First-principles data

Crystal & Symmetry & lab value & Theory & Remark & Volume per atom [Å³/atom] \\
\hline
MgPb$_3$S$_2$SeTe & I4mm, #107 & - & r²SCAN & - & 28.2 \\
BiPt$_4$Sb$_3$Se$_4$ & Cm, #8 & - & BEEF-vdW & - & 23.9 \\
Ca$_2$N$_2$Rh$_2$SiSn & P2$_1$/m, #11 & - & r²SCAN & - & 17.5 \\
O$_3$RuSr & R$\bar{3}$m, #166 & O3RuSr (Pnma): volume 12.08 Å³/atom (diffraction) & r²SCAN & - & 12.8 \\
BaZnOS & P3m1 & BaZnOS (Cmcm): volume 19.47 Å³/atom (240 K, diffraction) & HSE06 & - & 21.5 \\
SeTa$_2$Te$_2$ & Pm, #6 & - & PBEsol & doubtful: the cell's symmetry or starting geometry may have kept it from a lower structure & 24.4 \\
Co$_6$Ge$_6$V & P6/mmm, #191 & - & PBEsol & - & 12.3 \\
BaIn$_2$PtRh & P4/nmm, #129 & - & PET-OMat-S (machine-learned potential) & - & 24.8 \\
As$_2$Cd$_2$PSbSi$_2$ & C2, #5 & - & r²SCAN & - & 24.7 \\
Nb$_2$O$_{12}$Y$_5$ & C2/m, #12 & - & MACE-MPA-0 (machine-learned potential) & - & 13.7 \\
Al$_3$As$_2$Ga$_2$Sb$_3$ & R3m, #160 & - & PET-OMAD-S+D3(BJ) (machine-learned potential) & - & 25.6 \\
Ge$_2$SiTa$_3$Zr$_3$ & P$\bar{6}$, #174 & - & r²SCAN & - & 18.3 \\